First-principles data

Compound	Space group	Case	Functional	Remark	Result	lab value
Sr4Au2N	I4/mmm	(100) facet, 7.6 Å thick film	rev-vdW-DF2	doubtful	density of states N(E) averaged over approximately E_F ± 0.2 eV 0.582 states/eV per atom	-
CaPd6As4	P-6m2	neutral As vacancy (6-fold site), 33-atom cell	r2SCAN+D3(BJ)	-	density of states N(E) averaged over approximately E_F ± 0.4 eV 0.516 states/eV per atom	-
Cd8Zn2SeS7Te2	C2	-	Stillinger-Weber (force field)	-	mean atomic volume 25.7 Å3/atom	-
K2CuVS4	Fddd	(100) facet, 6.7 Å thick film	DFT-HSE06	-	calculated energy band gap 0.36 eV	-
Hf3Ti3TeS5Se6	P3	far configuration	SevenNet-0 (machine-learned potential)	doubtful: it includes the strain energy of another functional's geometry	E_int of the pair (< 0 for attraction) -0.639 eV	-
Sr2LaNbN4	Pmn2_1	V_{N}⁰ center (site 1 of 3), 32-atom supercell, referenced to the pure elements	mBEEF	doubtful: it includes the strain energy of another functional's geometry	defect formation energy 3.70 eV	-
HgZnTe2	Pmn21	(100) surface, 6.6 Å film	DFT-HSE06	-	VBM depth below vacuum 5.55 eV	-
Cu2HgSnS4	Pmn2_1	-	DFT-HSE06	-	calculated lowest direct bandgap 0.742 eV	Cu2HgSnS4 (I-42m): band gap 0.83 eV (powder, UV/Vis/NIR diffuse reflectance)
NbMo3S2Se6	P-6m2	-	HISS	-	density of states N(E) averaged over approximately E_F ± 0.4 eV 0.147 states/eV per atom	-
tetragonal AgInS2	-	Nb_{Ag} center, 1-in-8 replacement	mBEEF	doubtful: the moment doesn't fit the electron count, so bands are partly filled on this k-mesh	net μ_spin per cell 0.820 μB; largest atomic spin magnetic moment 0.903 μB	-
Ti4NbVSi4	P4/m	-	revTPSS	doubtful: it includes the strain energy of another functional's geometry	formation enthalpy -0.83 eV atom⁻¹	-
GdAuCu4	F-43m	-	DFT-r2SCAN	-	density of states N(E) averaged over approximately E_F ± 0.4 eV 0.451 states/eV per atom; spin polarisation in the vicinity of the Fermi level -7.71 %; largest atomic spin magnetic moment 6.832 μB	-
Al4P2AsSb	P3m1	neutral As-on-Sb antisite, 72-atom cell	DFT-r2SCAN	-	mean radial displacement of the defect's first coordination shell (positive outward) -0.141 Å; maximum host-atom displacement 0.141 Å	-
La3Ag4Sn2Ge2	C2/m	(110) facet, 6.5 Å thick film	HSEsol	doubtful: it includes the strain energy of another functional's geometry	γ_surf 1.18 J m-2	-
Ca4Zn2Al	R-3m	Si_{Al} center, 1-in-4 replacement	BLYP	-	density of states N(E) averaged over approximately E_F ± 0.4 eV 0.696 states/eV per atom	-
Ag3Te2	P-42_1m	(101) facet, 8.3 Å thick film	AM05	-	density of states N(E) averaged over approximately E_F ± 0.2 eV 0.577 states/eV per atom	-